First-principles data

With r2SCAN+rVV10, we obtain for C20H8I2Mn2O8S2 in P-1 a compression modulus of 12 GPa.

Calculations on CoCN2 in P63/mmc, hexagonal with DFT-PBEsol yield a D_calc of 4.814 g/cm3, a mean NN distance of 1.430 Å, a lattice constant a of 2.933 Å, a c-axis length of 9.162 Å and a mean bond length between the Co site and its 6 nearest neighbours of 1.992 Å.

With HSEsol+SOC, we obtain for Ag5PO4Te in P4/nmm, tetragonal a calculated minimum direct band gap of 1.581 eV.

With PBEsol+SOC, we obtain for CsReCl6 in R-3m, rhombohedral a total magnetic moment per atom of 0.23 μB per atom.

With MS2, we obtain for corundum-type Mg4Ta2O9 in P-3c1, trigonal (+3% (11-20) biaxial strain) a CBM effective mass of 1.45 m₀.

With DFT-HSE06, we obtain for Hg2GaAlCl4 in Cm, monoclinic a calculated minimum direct band gap of 1.534 eV and a hole effective mass (harmonic mean over directions) of 0.169 m₀.

Calculations on Zr3O in R-3c, rhombohedral (+0.75% [11-20] uniaxial strain) with PET-OMat-S (machine-learned potential) yield an elastic strain energy of 0.386 meV/atom and an applied uniaxial stress (σ > 0 for tension) of 0.919 GPa.

Calculations on UHg2 in P6/mmm, hexagonal with DFT-r2SCAN yield a total magnetic moment per atom of 1.13 μB per atom.

With DFT-PBEsol, we obtain for MnIr2Al3 in P4/mmm (-2.4% biaxial strain in the (110) plane) an average volume per atom of 12.6 Å³/atom.

Calculations on Cr7Ru in I4/mmm, tetragonal with MACE-MPA-0 (machine-learned potential) yield a frequency of the lowest Γ-point optical mode (negative values denote imaginary frequencies) of 144.3 cm⁻¹.

With HSE06+D3, we obtain for ScTeCl in Pmmn, orthorhombic a D_calc of 3.955 g/cm3, a mean NN distance of 2.646 Å, a lattice constant a of 3.886 Å, a b lattice parameter of 5.805 Å, a c-axis length of 7.742 Å and a mean bond length between the Te site and its 4 nearest neighbours of 2.907 Å.

Calculations on Hf4WC2N3 in I4mm, tetragonal with DFT-HSE06 (remark: doubtful: it includes the strain energy of another functional's geometry) yield a ΔHf of -1.22 eV per atom.

With DFT-r2SCAN, we obtain for NaRhF6 in R-3, rhombohedral (remark: doubtful: the cells may be in different spin or electronic states, so their differences needn't come from the stated change) a density of states within about 0.2 eV of the Fermi energy of 0.687 states/eV per atom.

Calculations on monoclinic TaTe2 in C2/m, monoclinic (at p = 6 GPa) with BEEF-vdW yield an average volume per atom of 24.7 Å³/atom. Measurements on TaTe2 (C2/m) at ambient pressure find a volume of 26.32 Å³/atom (diffraction).

With BEEF-vdW, we obtain for Hf3TaSe8 in R-3m, rhombohedral a density of states within about 0.4 eV of the Fermi energy of 0.300 states/eV per atom.

Calculations on K2MgCl2I2 in I4/mmm, tetragonal with DFT-r2SCAN yield a ΔHf of -1.95 eV per atom.

With mTASK, we obtain for ZnHfO3 in R3c, rhombohedral (remark: doubtful) a hole effective mass (harmonic mean over directions) of 3.107 m₀.

With DFT-r2SCAN, we obtain for Tl2Cu2HfSe4 in C2/m, monoclinic a CBM effective mass of 0.37 m₀.

With DFT-PBEsol, we obtain for BaLuCuS3 in Cmcm a threshold energy for strong absorption (10 per micrometer) of 2.953 eV, a reflectivity at 589 nm of 26.15 %, a n at 589 nm of 3.089, an optical constant k at λ = 589 nm of 0.112, a n at 193 nm of 2.272 and an optical constant k at λ = 193 nm of 1.667.

With EAM (force field), we obtain for Pd2PtCu5 in Cmmm, orthorhombic (remark: without LO-TO splitting) a highest Γ-point phonon frequency of 252 cm⁻¹.

Calculations on Bi3GaS3Te3 in Pm, monoclinic with r2SCAN+rVV10 yield a D_calc of 6.549 g/cm3, a mean NN distance of 2.677 Å, a lattice constant a of 7.129 Å, a b lattice parameter of 4.118 Å, a c-axis length of 10.63 Å and a lattice angle β of the conventional cell of 107.2 °.

With PET-OMAD-S+D3(BJ) (machine-learned potential), we obtain for Xe in Im-3m (at 1.5 GPa) an average volume per atom of 44.7 Å³/atom.

Calculations on PbPo in F-43m, cubic with PBEsol+SOC yield an average volume per atom of 49.6 Å³/atom. When PbPo (Fm-3m) is measured, the volume is 35.77 Å³/atom (diffraction).

Calculations on Pb2UP2O10 in C2/m, monoclinic with DFT-PBEsol yield an average volume per atom of 16.5 Å³/atom. Experiment gives Pb2UP2O10 (P-1) a volume of 15.32 Å³/atom (diffraction).